intermetallic Hf2W3Tc2Zn (#123), compare: mixture by RPBE -> electronic band gap from the Hammer–Hansen–Nørskov (RPBE) functional 0.00 eV
Sr2ScO3Cl (#129), compare: mixture by RPBE -> electronic band gap from the Hammer–Hansen–Nørskov (RPBE) functional 3.83 eV
cubic CoSe2 (Pa-3), compare: elements by RPBE -> electronic band gap from the Hammer–Hansen–Nørskov (RPBE) functional 0.00 eV [expt.: band gap 0 eV (a metal, no gap)]
intermetallic Co7Al (#229), compare: mixture by RPBE -> electronic band gap from the Hammer–Hansen–Nørskov (RPBE) functional 0.00 eV
titanium ruthenium oxide TiRu3O6 (#146), compare: mixture by RPBE -> electronic band gap from the Hammer–Hansen–Nørskov (RPBE) functional 0.00 eV
ordered ThTe0.5S0.5 (#194), compare: mixture by RPBE -> electronic band gap from the Hammer–Hansen–Nørskov (RPBE) functional 0.00 eV
Na5LiB6O12 (#5), compare: mixture by RPBE -> electronic band gap from the Hammer–Hansen–Nørskov (RPBE) functional 6.26 eV
lutetium rhenium nitride LuReN3 (#62), compare: mixture by RPBE -> electronic band gap from the Hammer–Hansen–Nørskov (RPBE) functional 0.00 eV
Ca2Si3S (#166), compare: mixture by RPBE -> electronic band gap from the Hammer–Hansen–Nørskov (RPBE) functional 0.00 eV